| Compound | Space group | Case | Theory | Remark | Result | experimental value |
|---|---|---|---|---|---|---|
| AlBAs2 | R3m | - | PBEsol | - | unit-cell parameter a 3.677 Å; cell length c 18.62 Å; mass per unit volume 4.287 g/cm3; average nearest-neighbor distance 2.179 Å; shortest Al–neighbor distance in the first coordination shell 2.357 Å; largest Al–ligand distance in the first coordination shell 2.467 Å | - |
| hexagonal Sc₃AuZn₃Si₂ (scandium gold zinc silicide) | P6̄2m, No. 189 | - | r2SCAN | - | bulk resistivity at room temperature 24 μΩ cm | - |
| DyTi2Co2 | I4/mmm | +1.5% uniaxial strain along [100], other dimensions held | PBEsol | - | DOS spin polarization near EF -63.28 %; largest local magnetic moment (spin contribution) 4.777 μ_B; uniaxial tensile stress (negative in compression) 2.890 GPa | - |
| rhombohedral Sn₂Ge₃Se₂Te₃ | R3m, No. 160 | - | r2SCAN+rVV10 | - | formation energy from the elements -0.2 eV atom⁻¹ | - |
| trigonal GaAl₂P₃ (gallium aluminum phosphide) | P3m1, No. 156 | +3% strain along the [0001] axis, no transverse cell relaxation | GFN1-xTB (tight binding) | - | strain energy 7.711 meV/atom; uniaxial tensile stress (negative in compression) 3.737 GPa | - |
| tetragonal Be₂CuAlTe₄ (beryllium copper aluminum telluride) | I4̄2m, No. 121 | - | HISS | without LO-TO splitting | top zone-centre optical mode 485 cm⁻¹ | - |
| orthorhombic Ru-Rh-Al compound RuRhAl | Cmcm, No. 63 | in the unit cell of RuCoAl | LDA | - | N(E) within ~0.2 eV of EF 0.966 states/eV per atom | - |
| tetragonal Y-Ru-Al compound Y₂RuAl | P4/mmm, No. 123 | - | WC | - | N(E) within ~0.2 eV of EF 0.531 states/eV per atom; mean Fermi velocity ⟨vF⟩ 4.729 10⁵ m/s | - |
| trigonal Ni-Cu-In compound Ni₂CuIn₃ | P3̄m1, No. 164 | - | HSE06 | - | formation energy from the elements -0.1 eV atom⁻¹ | - |
| AgGa2PTe2 | I-4m2 | - | r2SCAN | without LO-TO splitting | top zone-centre optical mode 331 cm⁻¹ | - |
| tetragonal ordered Sc₀.₅Al₀.₅N | P4̄m2, No. 115 | under biaxial strain of +2% in the (001) plane, other dimensions fixed | PET-OMat-S+D3(BJ) (machine-learned potential) | - | strain energy 10.50 meV/atom; avg. in-plane stress (+ = tension) 6.568 GPa | - |
| rhombohedral Cs₂AuCl (cesium gold chloride) | R3m, No. 160 | - | PBEsol | without LO-TO splitting | top zone-centre optical mode 113 cm⁻¹ | - |
| B2 TiCo | Pm3̄m, No. 221 | (110) biaxial strain, ε = +1% | LDA | doubtful | cell volume per atom 12 Å3/atom | - |
| hexagonal NaCaLuH₆ (sodium calcium lutetium hydride) | P6̄, No. 174 | (0001) biaxial strain, ε = -0.5% | r2SCAN | - | perpendicular strain ε⊥ along the (0001) normal 0.161 % | - |
| hexagonal ordered W₀.₂₅Mo₀.₇₅S₂ | P6̄m2, No. 187 | - | rVV10 | - | CBM effective mass 0.68 mₑ | - |
| orthorhombic Pb₃SeTe₂ | Immm, No. 71 | in the unit cell of Ba₃SeTe₂ | rev-vdW-DF2 | - | lowest ω_opt(Γ) (< 0 if imaginary) -73.60 cm⁻¹ | - |
| monoclinic VSCl | C2/m, No. 12 | - | rVV10 | - | cell volume per atom 19 Å3/atom | - |
| Ba3CaFe2O9 | P-3m1 | - | MACE-MPA-0 (machine-learned potential) | not the ground state | polycrystalline shear modulus in the Voigt-Reuss-Hill approximation 43.89 GPa; E_Hill 113.1 GPa; single-crystal elastic constant C11 159.0 GPa; single-crystal elastic constant C12 64.41 GPa; single-crystal elastic constant C13 55.01 GPa; single-crystal elastic constant C33 138.5 GPa | - |
| tetragonal Ca-Ti-Ir compound CaTi₂Ir₂ | I4/mmm, No. 139 | at 2.5 GPa | PBEsol | without LO-TO splitting | top zone-centre optical mode 311 cm⁻¹ | - |
| tetragonal Ga₂AsN | P4̄m2, No. 115 | - | r2SCAN | - | mass per unit volume 5.748 g/cm3; average nearest-neighbor distance 2.140 Å; mean nearest-neighbour (NN) distance of arsenic for a coordination number of 4 2.364 Å; mean nearest-neighbour (NN) distance of nitrogen for a coordination number of 4 2.066 Å | - |
| tetragonal GeSi₂ | I4₁/amd, No. 141 | at 1 GPa | Tersoff (force field) | - | cell volume per atom 21 Å3/atom | - |
| orthorhombic ordered Cd₀.₂₅Zn₀.₇₅Se | Pmm2, No. 25 | - | HSE06 | - | formation energy from the elements -0.8 eV atom⁻¹ | - |
| MgLa2GeO6 | C2/m | - | r2SCAN | - | mass per unit volume 6.663 g/cm3; average nearest-neighbor distance 2.012 Å; unit-cell parameter a 9.500 Å; b lattice parameter 5.476 Å; cell length c 5.528 Å; conventional unit cell angle β 125.3 ° | - |
| tetragonal Ti-Pd-Ag compound Ti₄PdAg₃ | P4/mmm, No. 123 | in the unit cell of Sc₄PdAg₃ | r2SCAN | - | N(E) within ~0.2 eV of EF 0.881 states/eV per atom; DOS spin polarization near EF 13.98 %; largest local magnetic moment (spin contribution) 1.236 μ_B | - |
| VIr5 | Cmmm | - | MACE-MPA-0 (machine-learned potential) | - | lowest ω_opt(Γ) (< 0 if imaginary) 93.32 cm⁻¹ | - |
| hexagonal Y₂Ag₂Te (yttrium silver telluride) | P6̄m2, No. 187 | - | HSE06 | without LO-TO splitting | top zone-centre optical mode 208 cm⁻¹ | - |
| tetragonal BaCu₂O₂ (barium copper oxide) | I4₁/amd, No. 141 | - | PET-MAD-S 1.6 (machine-learned potential) | - | average κL at room temperature 2.395 W m⁻¹ K⁻¹; κL perpendicular to c at room temperature 2.684 W m⁻¹ K⁻¹; phonon thermal conductivity along the c-axis at room temperature 1.817 W m⁻¹ K⁻¹; lattice thermal conductivity (κxx + κyy + κzz)/3 at room temperature with one isotope per element 2.405 W m⁻¹ K⁻¹ | - |
| monoclinic In₆PSb₄As | C2, No. 5 | - | PET-MAD-S 1.6 (machine-learned potential) | - | formation energy from the elements -0.3 eV atom⁻¹ | - |
| 2Ha-TaSe₂ | - | +1.12% shear deformation between [11̄00] and [0001] | HSE06+D3(BJ) | - | theoretical energy band gap 0.0 eV | unstrained TaSe2 (P63/mmc): band gap 0 eV (a metal, no gap) |
| PdAuIn2 | P-3m1 | - | PET-OMat-S (machine-learned potential) | without LO-TO splitting | top zone-centre optical mode 167 cm⁻¹ | - |
| tetragonal MnBeZn₂O₄ (manganese beryllium zinc oxide) | I4̄2m, No. 121 | -2.4% strain applied along the [110] axis | MS1 | - | net spin moment 0.6 Bohr magnetons per atom | - |
| rhombohedral In₃Ga₂Al₂Sb₇ (indium gallium aluminum antimonide) | R3m, No. 160 | - | PET-OMAD-S+D3(BJ) (machine-learned potential) | - | lowest ω_opt(Γ) (< 0 if imaginary) 22.48 cm⁻¹ | - |